Calculated properties

OFR2 gives Mn3FeNi2 [P4/mmm] a total magnetic moment per atom of 2.04 μB per atom. PBEsol+U predicts that Ba2FePbO6 [Fm-3m] (at 9 GPa) (remark: not the ground state) has a cell volume per atom of 13.0 A^3/atom. rVV10 predicts that Co3NiAl4 [P3m1] (remark: without LO-TO splitting) has an ω_max(Γ) of 349 1/cm. AM05 predicts that TiCu3Al8 [C222] (at 12 GPa) has a DOS within ~0.4 eV of E_F of 0.380 states/eV per atom. GW (G0W0@r2SCAN) predicts that CuAg3Mo2Te8 [F222] has a calculated band gap of 0.72 eV. DFT-PBEsol gives K2Li2SeTe [P4mm] an effective mass of electrons of 0.26 m_e. Experiment gives CaIrO3 (Cmcm) a volume of 11.34 Å³/atom (298 K, diffraction). DFT (LDA) gives CaIrO3 [P6_322] a cell volume per atom of 13.0 A^3/atom. MACE-MPA-0 (machine-learned potential) gives SnHg2STe2 [C2/m] a formation energy per atom of -0.15 eV/atom.